O1 S1 Sn1 (P4/nmm) / LDA+U / V/N 15.1 Å³/atom
Br1 Mn2 P1 (Cm) / GGA-PBE / V/N 19.9 Å³/atom
10H-SiC (P3m1), uniaxially strained by +2.4% along [1-100] / r²SCAN / V/N 10.5 Å³/atom [experiment: unstrained SiC (P3m1): volume = 10.34 Å³/atom (diffraction)]
zinc blende SiGe / DFT-LDA / V/N 20.9 Å³/atom
Ga1 N2 Y1 (P3m1) / vdW-DF2 / V/N 16.3 Å³/atom
K1 La1 O7 V2 (P4/mmm) / PBE+U / V/N 13.6 Å³/atom
CoNi3Ge2Si2 (Pm) / GGA-PBE / V/N 12.9 Å³/atom
ZrWN2 (P-6m2) / revTPSS / V/N 10.9 Å³/atom
S1 Sn2 Te3 (Cm), ε_biax = -3% in the (010) plane / r²SCAN+D3(BJ) / V/N 29.0 Å³/atom
InN (F-43m) / GGA-PBEsol / V/N 15.4 Å³/atom [experiment: InN (P63mc): volume = 15.39 Å³/atom (diffraction)]
Ag2 Nb1 O6 Ta1 (R3), ε_biax = -2% in the (0001) plane / GGA-PBEsol / V/N 11.8 Å³/atom
Cd3B2Pb3C2 (P-6m2), at 12 GPa / GGA-PBE / V/N 17.5 Å³/atom